Calculated properties

FeZn2 (I41/amd)
functional: r²SCAN
elastic stiffness c13: 111.2 GPa
elastic stiffness c33: 147.6 GPa
elastic stiffness c44: 90.59 GPa
maximum local spin moment: 2.840 μB
ν (Hill average): 0.313
isotropic aggregate VP: 4.912 km s⁻¹

Co2HfSi2 (I4/mmm, no. 139), Bi_Hf defect, 1 in 5
functional: r²SCAN
substitutional energy: 4.94 eV

CsPbAs (R3m), (010) surface, 6.5 Å film
functional: HSE06
IP: 3.20 eV

Mg4RhNi (P4/mmm, no. 123), V_Ni[0] defect, 24-atom cell, from the pure elements
functional: r²SCAN
formation enthalpy: 0.77 eV

RbTlS(1 1 0) surface (C2/m, no. 12), 12.6 Å film
functional: HSE06
calculated band-gap energy: 1.98 eV

Ta8Ag (C2/m, no. 12)
functional: HSE06
near-Fermi-level density of states (DOS, window half-width ≈ 0.4 eV): 0.690 states/eV per atom

L12 CoPt3(1 1 1) surface, 11.1 Å film
functional: optB86b-vdW
near-Fermi-level density of states (DOS, window half-width ≈ 0.2 eV): 1.512 states/eV per atom
spin polarization ratio near the Fermi energy: -40.74 %
maximum local spin moment: 2.014 μB

RbAgInCl6(1 0 0) surface (C2, no. 5), 6.9 Å film
functional: r²SCAN+D3(BJ)-ATM
WF: 6.91 eV

L21 VNi2Al, Cu_Ni defect, 1 in 16
functional: PBEsol
substitutional energy: 0.61 eV

A15 Nb3Ge (Pm-3n, no. 223), Mg_Nb defect, 8.33% Mg
functional: r²SCAN
near-Fermi-level density of states (DOS, window half-width ≈ 0.4 eV): 0.775 states/eV per atom

cubic BaTiO3
functional: PBEsol
volume per atom: 12.5 A^3/atom
measured: volume 13.14 Å³/atom (298 K, diffraction)

InAl5As5Sb (Pm), neutral Sb interstitial, 24-atom cell, from the pure elements
functional: optB88-vdW
formation enthalpy: 3.67 eV

Cu4MnSe4(0 0 1) surface (I-42m, no. 121), 11.1 Å film
functional: optPBE-vdW
remark: doubtful: it includes the strain energy of another functional's geometry
specific surface energy: 0.61 J m-2

USb (Pm-3m), (110) surface, 7.8 Å film
functional: rVV10
calculated band-gap energy: 0.00 eV
measured: bulk USb (NaCl type, Fm-3m): band gap 0 eV (metallic, no gap)

V6MoAl (Pm-3, no. 200), Vac_Mo[0] defect, 32-atom cell
functional: mBEEF
near-Fermi-level density of states (DOS, window half-width ≈ 0.4 eV): 1.153 states/eV per atom

TiTaNb2C3 (R3m, no. 160)
functional: PBEsol
elastic stiffness c33: 447.1 GPa
elastic stiffness c44: 70.16 GPa
ν (Hill average): 0.317
isotropic aggregate VP: 6.689 km s⁻¹
polycrystalline transverse sound velocity: 3.460 km s⁻¹
Debye temperature (elastic): 505.3 K

La8AsP3Se4 (C2, no. 5)
functional: HSE06
remark: doubtful: it includes the strain energy of another functional's geometry
mixing energy relative to La2AsSe and La2PSe in the C2/c structure: 0.739 meV atom⁻¹

CsMg2Cd2As3 (P-4m2, no. 115)
functional: r²SCAN+D3(BJ)
calculated width of the largest electronic gap close to EF: 1.239 eV
calculated energy separation between the highest filled and lowest empty states: 1.239 eV

Ga3Al5P4As4 (P1), Si substituting for Ga (site 3 of 3), 1 in 6
functional: LDA
remark: doubtful: it includes the strain energy of another functional's geometry
substitutional energy: 1.21 eV

corundum-type Ti2O3 (R-3c, no. 167)
functional: MACE-MPA-0 (machine-learned potential)
volume per atom: 10.6 A^3/atom
measured: volume 10.44 Å³/atom (diffraction)

Pb2SnSeTe2(11-20) surface (P3m1, no. 156), 6.7 Å film
functional: HISS+SOC
IP: 4.90 eV

ZrTi2PdSi4 (Pm)
functional: LDA
near-Fermi-level density of states (DOS, window half-width ≈ 0.4 eV): 0.515 states/eV per atom

Ba2Pd3Ga4Sn (C222, no. 21)
functional: HSEsol
near-Fermi-level density of states (DOS, window half-width ≈ 0.4 eV): 0.453 states/eV per atom

MgIn8 (I4/mmm, no. 139)
functional: PET-OMAD-S (machine-learned potential)
remark: doubtful: it relaxed to a cell whose proportions differ from the given one's by over 8%
elastic stiffness c44: 11.74 GPa
ν (Hill average): 0.428
isotropic aggregate VP: 2.672 km s⁻¹
polycrystalline transverse sound velocity: 0.948 km s⁻¹
Debye temperature (elastic): 109.8 K